Calculated properties

Q: What does DFT (PBEsol) give for Ga₃Rh₂Fe in P4/mmm?
A: The formation energy is -0.53 eV/atom.

Task: estimate the DFT (PBEsol) result for SnGa₂MgN₄ in Pmm2.
Answer: volume 12.6 Å³/atom

Task: estimate the r2SCAN meta-GGA result for Al₄InPSb₄ in I-4 (at 1.5 GPa).
Answer: volume 27.7 Å³/atom

Q: What does r2SCAN meta-GGA give for Fe₂YCaO₅ in P4/mmm (on the lattice of BaYFe2O5)?
A: The mean distance to the nearest neighbour is 2.124 Å and the mean distance from the Ca site to its 12 nearest neighbours is 2.930 Å.

Q: What does SG4 give for Zr5Si4 in R-3m (+0.75% biaxial strain in the (0001) plane) (remark: doubtful)?
A: The energy relative to the unstrained cell is 0.573 meV/atom.

Q: What does HSE06 hybrid DFT give for CdHg3Zn4Se8 in P3m1?
A: The formation energy is -0.62 eV/atom.

Q: What does PET-OMat-S (machine-learned potential) give for Rh4Co2In2BC in I4/mmm (remark: without LO-TO splitting)?
A: The highest zone-center phonon frequency is 681 cm-1.

Q: What does PET-OMat-S (machine-learned potential) give for U2Fe2Ga in P4/mbm?
A: The lowest optical phonon at the zone centre (negative if imaginary) is 21.65 cm⁻¹.

Task: estimate the SevenNet-l3i5 (machine-learned potential) result for SrPd2GeP in I4mm (remark: without LO-TO splitting).
Answer: highest zone-center phonon frequency 233 cm-1

Task: estimate the rVV10 result for NbReSTe3 in P3m1.
Answer: volume 24.9 Å³/atom

Q: What does CHGNet 0.3.0 (machine-learned potential) give for Ga₄RhRu₅Mn₂ in Cm (+2% biaxial strain in the (010) plane) (remark: not the ground state)?
A: The volume is 13.8 Å³/atom.

Q: What does HSE06 hybrid DFT give for AuSrO₂ in C2/m (-1% uniaxial strain along [010])?
A: The volume is 15.8 Å³/atom.

Task: estimate the DFT (PBEsol) result for Ga₅As₂P₃ in I-4m2.
Answer: volume 21.1 Å³/atom

Q: What does HSE06+D3 give for AlGa₇TeSe₇ in P3m1 (at 4 GPa)?
A: The lattice constant a is 3.718 Å, the lattice constant c is 30.80 Å, the density is 5.384 g/cm³, the mean distance to the nearest neighbour is 2.430 Å, the shortest distance from Al to its first shell of neighbours is 2.419 Å and the longest distance from Al to its first shell of neighbours is 2.455 Å.

Q: What does MACE-MPA-0 (machine-learned potential) give for PtPdMg₄Ba₂ in Pm?
A: The volume is 27.5 Å³/atom.

Task: estimate the vdW-DF3-opt1 result for TiW2S2Se4 in P3m1.
Answer: formation energy -0.83 eV/atom

Task: estimate the r2SCAN meta-GGA result for AlGa₂Mn₅ in I4/mmm (remark: not the ground state; doubtful: it relaxed to a cell whose proportions differ from the given one's by over 8%).
Answer: net magnetic moment 2.01 μB/atom

Task: estimate the r2SCAN+SOC result for AgCu₂Ti₃S₈ in R-3m.
Answer: volume 18.3 Å³/atom

Task: estimate the DFT-LDA result for HfCdCu₂Se₄ in P1 (remark: doubtful: it includes the strain energy of another functional's geometry).
Answer: energy relative to the I-42m order 65.81 meV/atom

Task: estimate the DFT-LDA result for C7H7Cl2CuN7 in P-1 (at 1.5 GPa).
Answer: largest spin moment on one atom 0.484 μB

Q: What does HSE06 hybrid DFT give for AlNi₂CaSi in I-4m2 (on the lattice of CaNi2AlGa)?
A: The calculated band gap is 0.00 eV.

Task: estimate the HSE06 hybrid DFT result for TaSr₂NO₃ in Immm (-1.5% biaxial strain in the (001) plane).
Answer: volume 14.4 Å³/atom

Task: estimate the r2SCAN+D3(BJ) result for CO2 in Pnma.
Answer: volume 13.6 Å³/atom
Measurements on CO2 (Pa-3) find a volume of 14.82 Å³/atom (150 K, diffraction).

Task: estimate the r2SCAN meta-GGA result for B2 YMg in Pm-3m.
Answer: formation energy -0.13 eV/atom
When YMg (Pm-3m) is measured, the formation enthalpy is -25.3 kJ/mol (by calorimetry).

Q: What does r2SCAN meta-GGA give for LuPO₄ in P4/nbm?
A: The volume is 10.4 Å³/atom.
When LuPO4 (I41/amd) is measured, the volume is 11.45 Å³/atom (diffraction).

Task: estimate the rev-vdW-DF2 result for TiW2S8 in P-3m1.
Answer: calculated band gap 0.28 eV

Task: estimate the r2SCAN meta-GGA result for RuRh4Ni in Amm2 (remark: doubtful: it includes the strain energy of another functional's geometry).
Answer: formation energy 0.06 eV/atom

Q: What does r2SCAN meta-GGA give for Al₂MgO₄ in Cmce (remark: doubtful)?
A: The hole mass (harmonic mean over directions) is 1.696 m_e.

Task: estimate the r2SCAN+D3(BJ)-ATM+SOC result for Ba3Sr3Ir3Al2Ga in Cm (+1.6% uniaxial strain along [010], other dimensions held).
Answer: calculated band gap 0.00 eV

Q: What does HSE06 hybrid DFT give for RhZnSi₂ in P4/nmm (+4.5% uniaxial strain along [010])?
A: The density of states within about 0.2 eV of the Fermi level is 0.246 states/eV per atom and the uniaxial stress, positive in tension is 2.769 GPa.

Q: What does DFT-LDA give for ZrS₂ in R-3m?
A: The elastic constant C33 is 41.64 GPa, the elastic constant C44 is 4.15 GPa and the Poisson's ratio (Hill average) is 0.295.

Q: What does HSE06+D3(BJ) give for AgCuC₈N₆ in Cm?
A: The calculated smallest direct gap is 4.241 eV.